First-principles data

According to TASK, ScGa2AlN4 (P2/m) (same cell size and shape as ScIn2AlN4) has a calculated band gap of 2.04 eV.
According to HSE06, NiSnF6 (R-3) (at 10 GPa) has a calculated band gap of 5.44 eV.
According to evGW0@r2SCAN, Na2AgAs (Cmcm) has a calculated band gap of 1.05 eV.
At the HSE06+D3 level, N2O (Pnma) (at a pressure of 2 GPa) shows a calculated band gap of 7.45 eV.
According to HISS, Rb2Zn2OS2 (C2/m) has a calculated band gap of 4.15 eV.
According to r2SCAN, Pt7Ni2 (P-31m) (+0.8% equibiaxial strain in (11-20)) has a calculated band gap of 0.00 eV.
At the HISS level, Mg4IrRhSn2 (P-6m2) shows a calculated band gap of 0.00 eV.
At the LC-ωPBE level, Cs3NaMo2O8 (P-3m1) shows a calculated band gap of 11.99 eV.
At the HISS level, Cs2SiS3 (C2/m) shows a calculated band gap of 4.51 eV.
At the RS-DDH level, Rb2MnCl4Br2 (I4/mmm) (same cell size and shape as K2MnCl4Br2) shows a calculated band gap of 2.08 eV.
At the r2SCAN level, Ta5Hg (P4/mmm) (same cell size and shape as Zr5Hg) shows a calculated band gap of 0.00 eV.
At the WC level, Ba2CaZn3O3S3 (R3) (-4.5% biaxial strain in the (0001) plane, other dimensions held) shows a calculated band gap of 2.76 eV.
At the HSE06+D3 level, Ga2TeSe (R3m) (+1.5% equibiaxial strain in (0001)) shows a calculated band gap of 1.03 eV. As measured, GaTe0.5Se0.5 (alloy, monoclinic, C2/m) has a band gap of 1.8 eV (nanostructure, photoluminescence).
At the PBEsol level, ZrNb3 (Fm-3m) shows a calculated band gap of 0.00 eV. When Zr0.25Nb0.75 (alloy) is measured, the band gap is 0 eV (metallic, no gap).
According to r2SCAN+rVV10, 2H-WSe2 has a calculated band gap of 1.12 eV. As measured, it has a band gap of 1.2 eV (2H).
At the HSE06 level, Ga3B2NAs4 (R3m) (same cell size and shape as Ga3B2NP4) shows a calculated band gap of 0.00 eV.
At the HSE06 level, Al5PAsSb3 (Imm2) (at 1 GPa) shows a calculated band gap of 1.54 eV.
According to PBEsol, ZnAg2TiS4 (I-4) has a calculated band gap of 0.95 eV.
At the HSE06+D3 level, As2Se3 (R-3m) (biaxially strained by +3.6% in the (0001) plane, cell otherwise fixed) shows a calculated band gap of 0.62 eV. In experiments on unstrained As2Se3 (phase not stated), the optical gap is 1.78 eV (single crystal, 298 K, photon energy where absorption coefficient is 100 cm-1).
According to DD-r2SCANH, In2BiSbS2 (Cm) (-1% uniaxial strain along [010]) has a calculated band gap of 1.59 eV.
At the mTASK level, Rb3Cl2Br (P-3m1) shows a calculated band gap of 9.14 eV.
According to LDA (VWN), TiTe2 (P63mc) (+4.5% equibiaxial strain in (0001)) has a calculated band gap of 0.00 eV. In the lab, unstrained TiTe2 (P-3m1) shows a band gap of 0 eV (metallic, no gap).
According to HSE06, ScIn2Al (P4/mmm) has a calculated band gap of 0.00 eV.
At the rVV10 level, TlSnCl3 (R-3) shows a calculated band gap of 3.04 eV.